DFT results

Task: estimate the HSE06 result for Pb6S3SeTe2 (C2/m, monoclinic) (remark: without LO-TO splitting).
Answer: highest-frequency Γ mode without LO–TO splitting 186 cm-1

Task: estimate the LDA result for KMg4Sb3 (R-3m, rhombohedral) (remark: without LO-TO splitting).
Answer: highest-frequency Γ mode without LO–TO splitting 308 cm-1

Q: What does PET-MAD-S 1.6 (machine-learned potential) give for Ga7Sb5As2 (R3m, rhombohedral) (remark: without LO-TO splitting)?
A: The highest-frequency Γ mode without LO–TO splitting is 261 cm-1.

Task: estimate the r2SCAN+D4 result for CaCu2SiTe4 (I-42m) (remark: without LO-TO splitting).
Answer: highest-frequency Γ mode without LO–TO splitting 359 cm-1

Task: estimate the r²SCAN result for KBSiS4 (I-4, tetragonal) (remark: without LO-TO splitting).
Answer: highest-frequency Γ mode without LO–TO splitting 586 cm-1

Task: estimate the r²SCAN result for RaAuTeF (P4/nmm, tetragonal) (remark: without LO-TO splitting).
Answer: highest-frequency Γ mode without LO–TO splitting 224 cm-1

Task: estimate the PBEsol result for Ba2CdH6 (P-3m1, trigonal) (remark: without LO-TO splitting).
Answer: highest-frequency Γ mode without LO–TO splitting 1177 cm-1

Task: estimate the r²SCAN result for Sr2ZrTiO6 (C2/m) (+0.8% biaxial strain in the (001) plane) (remark: without LO-TO splitting).
Answer: highest-frequency Γ mode without LO–TO splitting 808 cm-1

Q: What does LDA give for MoIr2Al (P4/mmm, tetragonal) (at the lattice parameters of MoNi2Al) (remark: without LO-TO splitting)?
A: The highest-frequency Γ mode without LO–TO splitting is 496 cm-1.

Q: What does r²SCAN give for M-yttrium tantalate (under uniaxial strain of +1% in the [100] direction) (remark: without LO-TO splitting)?
A: The highest-frequency Γ mode without LO–TO splitting is 817 cm-1.
As measured, unstrained YTaO4 (C2/c) has a highest zone-centre phonon of 825 cm⁻¹ (powder, Raman at room temperature).

Q: What does HSE06 give for Cd2SSe (I41/amd, tetragonal) (under an applied pressure of 2 GPa) (remark: without LO-TO splitting)?
A: The highest-frequency Γ mode without LO–TO splitting is 250 cm-1.

Task: estimate the SOGGA result for MgScAgNi (F-43m, cubic) (at the lattice parameters of MgScPdNi) (remark: without LO-TO splitting).
Answer: highest-frequency Γ mode without LO–TO splitting 301 cm-1

Q: What does PET-OMAD-S (machine-learned potential) give for CaCu4P2 (R-3m, rhombohedral) (remark: without LO-TO splitting)?
A: The highest-frequency Γ mode without LO–TO splitting is 297 cm-1.

Q: What does PBEsol give for alpha-vanadium(V) oxide ([010]–[100] shear strain: +0.75%) (remark: without LO-TO splitting)?
A: The highest-frequency Γ mode without LO–TO splitting is 1032 cm-1.
Experiment gives unstrained V2O5 (layered V2O5 (PDF 41-1426), Pmmn) a highest zone-centre phonon of 996 cm⁻¹ (powder, operando Raman spectroscopy).

Q: What does PET-OMat-S (machine-learned potential) give for Ru2TiCN2 (I4/mmm, tetragonal) (remark: without LO-TO splitting)?
A: The highest-frequency Γ mode without LO–TO splitting is 784 cm-1.

Q: What does PBEsol give for Cd3Zn2Se2Te3 (Imm2, orthorhombic) (remark: without LO-TO splitting)?
A: The highest-frequency Γ mode without LO–TO splitting is 196 cm-1.

Task: estimate the PBEsol result for rubidium hydrosulfide (RbHS) (Cmcm, orthorhombic) (+1% biaxial strain parallel to (001)) (remark: without LO-TO splitting).
Answer: highest-frequency Γ mode without LO–TO splitting 2539 cm-1

Q: What does SevenNet-l3i5 (machine-learned potential) give for Hf2Ta3WC6 (P-3m1, trigonal) (remark: without LO-TO splitting)?
A: The highest-frequency Γ mode without LO–TO splitting is 675 cm-1.

Q: What does HSE06 give for rocksalt gallium nitride (Fm-3m, cubic) (-1% biaxial strain parallel to (111)) (remark: without LO-TO splitting)?
A: The highest-frequency Γ mode without LO–TO splitting is 282 cm-1.
Experimentally, unstrained GaN (F-43m) has a highest zone-centre phonon of 552 cm⁻¹.

Task: estimate the SevenNet-0 (machine-learned potential) result for Zr4CuGaC2 (P-6m2, hexagonal) (remark: without LO-TO splitting).
Answer: highest-frequency Γ mode without LO–TO splitting 494 cm-1

Q: What does PET-MAD-S 1.6+D3(BJ) (machine-learned potential) give for Fr3LaF6 (I4/m, tetragonal) (remark: without LO-TO splitting)?
A: The highest-frequency Γ mode without LO–TO splitting is 418 cm-1.

Task: estimate the PET-OMat-S (machine-learned potential) result for RbNaMgSe2 (I-4m2, tetragonal) (remark: without LO-TO splitting).
Answer: highest-frequency Γ mode without LO–TO splitting 266 cm-1

Q: What does MACE-MPA-0 (machine-learned potential) give for LaYInAl (F-43m, cubic) (at the lattice parameters of LaYInZn) (remark: without LO-TO splitting)?
A: The highest-frequency Γ mode without LO–TO splitting is 189 cm-1.

Task: estimate the rev-vdW-DF2 result for galena (lead(II) sulfide) (remark: without LO-TO splitting).
Answer: highest-frequency Γ mode without LO–TO splitting 53 cm-1
In the lab, it shows a highest zone-centre phonon of 65.04 cm⁻¹ (300 K, zone-centre TO phonon).